With r2SCAN+U, we obtain for rhombohedral Na₄Fe₂(PO₄)₃ (space group R3̄c, no. 167) a volume of 11.7 Å³ per atom. Experimentally, it has a volume of 11.73 Å³/atom (293 K, diffraction).
Calculations on hexagonal LaY₃Se₄ (space group P6₃/mmc, no. 194) with r2SCAN+rVV10 yield a volume of 24.8 Å³ per atom.
Calculations on tetragonal CaFeIrGe₂ (space group I4̄m2, no. 119) with r2SCAN yield a volume of 17.5 Å³ per atom.
Calculations on Cs6MgCl8 (space group Fm-3m) with r2SCAN+rVV10 yield a volume of 40.9 Å³ per atom.
Calculations on monoclinic MgH₄S₂Cl₂ (space group C2/m, no. 12) with r2SCAN+rVV10 yield a volume of 16.4 Å³ per atom.
With r2SCAN, we obtain for orthorhombic Ti₆CrCo₅ (space group Cmmm, no. 65) a volume of 13.3 Å³ per atom.
Calculations on orthorhombic LaY₂Mg (space group Immm, no. 71) with r2SCAN yield a volume of 32.2 Å³ per atom.
Calculations on Ca7Rh20B14 (space group Fmmm) with r2SCAN yield a volume of 13.2 Å³ per atom. When it is measured, the volume is 13.16 Å³/atom (diffraction).